DFT results

inverse perovskite Sc3InN, 6 GPa / PET-OMAD-S (machine-learned potential) / average volume per atom 16.4 Å3/atom; vs expt.: Sc3InN (Pm-3m) at ambient pressure: volume = 17.60 Å³/atom (diffraction)